CdCl2-type NiCl2 [R-3m] by rev-vdW-DF2 => a-axis lattice constant 3.449 Å, unit cell dimension c 16.96 Å, volumetric mass density 3.695 g/cm^3, avg. NN distance rNN 2.384 Å, mean interlayer d-spacing 5.654 Å [measured: a = 3.465, c = 17.304 Å (single crystal, single-crystal X-ray diffraction), density 3.55 g/cm³]
ZnSnCTe [R3m] by PBEsol => formation energy from the elements 0.41 eV per atom
MgPb(100) surface [Pmma], t_film = 10.7 Å by r2SCAN+rVV10 (remark: doubtful: the k-mesh, or the interpolation on it, may be too coarse) => average DOS within approximately ±0.2 eV of the Fermi level 0.416 states/eV per atom
WMoPt3Al7 [P312], Ga substituting for Pt (site 2 of 3), 11.1% Ga by r2SCAN => average DOS within approximately ±0.4 eV of the Fermi level 0.440 states/eV per atom